DFT results

Li2TaNbO6 in Amm2, at 10 GPa
functional: PBEsol
remark: without LO-TO splitting
top zone-centre optical mode: 942 1/cm

hcp Zn in P6_3/mmc
functional: r2SCAN
remark: without LO-TO splitting
top zone-centre optical mode: 147 1/cm
experiment: highest zone-centre phonon = 4.57 THz (hcp, 80 K, Γ3+ mode)

Ge2Si in I-4m2, ε_biax = -2% in the (110) plane
functional: Tersoff (force field)
remark: without LO-TO splitting
top zone-centre optical mode: 458 1/cm

WMo6CrN8 in Pm
functional: PET-OMat-S (machine-learned potential)
remark: without LO-TO splitting
top zone-centre optical mode: 636 1/cm

CsCl-type TiRu, ε_biax = +2.4% in the (111) plane
functional: MACE-MPA-0 (machine-learned potential)
remark: without LO-TO splitting
top zone-centre optical mode: 215 1/cm

chalcopyrite LiGaSe2
functional: PET-OMat-S (machine-learned potential)
remark: without LO-TO splitting
top zone-centre optical mode: 333 1/cm

ScInO3 in R3c, -0.5% biaxial strain in the (10-10) plane
functional: MACE-MPA-0 (machine-learned potential)
remark: without LO-TO splitting
top zone-centre optical mode: 611 1/cm

SrCaZr2O6 in P4/mmm
functional: SevenNet-l3i5+D3(BJ) (machine-learned potential)
remark: without LO-TO splitting
top zone-centre optical mode: 838 1/cm

Al3P2As in P3m1
functional: MACE-MPA-0+D3(BJ) (machine-learned potential)
remark: without LO-TO splitting
top zone-centre optical mode: 444 1/cm

MgGeN2 in P3m1, -2.25% biaxial strain in (0001), no Poisson relaxation
functional: PBE+D3(BJ)
remark: without LO-TO splitting
top zone-centre optical mode: 842 1/cm

Al2NP in P3m1
functional: PBE
remark: without LO-TO splitting
top zone-centre optical mode: 632 1/cm

Ta2ReRu in Fm-3m
functional: MS2
remark: without LO-TO splitting
top zone-centre optical mode: 195 1/cm

In2AlSbAs2 in I-4m2
functional: PET-MAD-S 1.6 (machine-learned potential)
remark: without LO-TO splitting
top zone-centre optical mode: 338 1/cm

BAl2P2As in Imm2
functional: PBEsol
remark: without LO-TO splitting
top zone-centre optical mode: 615 1/cm

InNbO4 in Cmmm
functional: MACE-MPA-0 (machine-learned potential)
remark: without LO-TO splitting
top zone-centre optical mode: 736 1/cm
experiment: InNbO4 (P2/c): highest zone-centre phonon = 817 cm⁻¹ (powder, Raman spectroscopy)

δ-WN, ε_biax = +2% in the (0001) plane
functional: LDA
remark: without LO-TO splitting
top zone-centre optical mode: 492 1/cm

GaSb
functional: PBEsol
remark: without LO-TO splitting
top zone-centre optical mode: 226 1/cm
experiment: highest zone-centre phonon = 225.6 cm⁻¹ (zinc blende, Raman scattering)

Ca6SnBiN2 in Fm-3m
functional: LDA
remark: without LO-TO splitting
top zone-centre optical mode: 411 1/cm

antiperovskite Sr3SnO in Pm-3m, -2% uniaxial strain along [110]
functional: PBE
remark: without LO-TO splitting
top zone-centre optical mode: 252 1/cm

H2ZnO2, sheet, +1% equibiaxial in-plane strain
functional: PBE+D3
remark: without LO-TO splitting
top zone-centre optical mode: 3687 1/cm

tetragonal perovskite PbTiO3, ε_biax = +0.8% in the (001) plane
functional: PBE
remark: doubtful: it relaxed to a cell whose proportions differ from the given one's by over 8%; without LO-TO splitting
top zone-centre optical mode: 757 1/cm
experiment: unstrained PbTiO3 (tetragonal, P4mm): highest zone-centre phonon = 794 cm⁻¹ (single crystal, A1(LO3) mode, Raman)

Zn4SeTe3 in Pm
functional: Stillinger-Weber (force field)
remark: without LO-TO splitting
top zone-centre optical mode: 306 1/cm

CaMg2As2 in P-3m1
functional: SevenNet-l3i5 (machine-learned potential)
remark: without LO-TO splitting
top zone-centre optical mode: 251 1/cm

GdPtSn2 in P4/mmm
functional: MACE-MPA-0 (machine-learned potential)
remark: without LO-TO splitting
top zone-centre optical mode: 159 1/cm

Ni2In3 in P-3m1, +2% biaxial strain in (0001), no Poisson relaxation
functional: PET-OMat-S (machine-learned potential)
remark: without LO-TO splitting
top zone-centre optical mode: 205 1/cm

PbHgS2 in R-3m, at 2 GPa
functional: LDA
remark: without LO-TO splitting
top zone-centre optical mode: 251 1/cm

Ag2P in P6/mmm
functional: MACE-MPA-0 (machine-learned potential)
remark: without LO-TO splitting
top zone-centre optical mode: 160 1/cm

ZnTe, ε_biax = +2% in the (111) plane
functional: PBE
remark: without LO-TO splitting
top zone-centre optical mode: 166 1/cm
experiment: unstrained ZnTe (zinc blende, F-43m): highest zone-centre phonon = 177 cm⁻¹ (single crystal, 300 K, off-resonance Raman)

c-BAs, ε_biax = -2.4% in the (001) plane
functional: RPBE
remark: without LO-TO splitting
top zone-centre optical mode: 688 1/cm
experiment: unstrained BAs (zinc blende, F-43m): highest zone-centre phonon = 697.7 cm⁻¹ (single crystal, Raman spectroscopy)

BaCaSn2O6 in P4/mmm
functional: rigid-ion Morse (force field)
remark: without LO-TO splitting
top zone-centre optical mode: 790 1/cm

Ge3Sn in P2/m
functional: PBE
remark: without LO-TO splitting
top zone-centre optical mode: 262 1/cm

GeSi3 in Fmm2
functional: PBEsol
remark: without LO-TO splitting
top zone-centre optical mode: 500 1/cm
experiment: Si0.75Ge0.25 (diamond-type random alloy, Fd-3m): highest zone-centre phonon = 502 cm⁻¹ (film, 300 K, Raman scattering)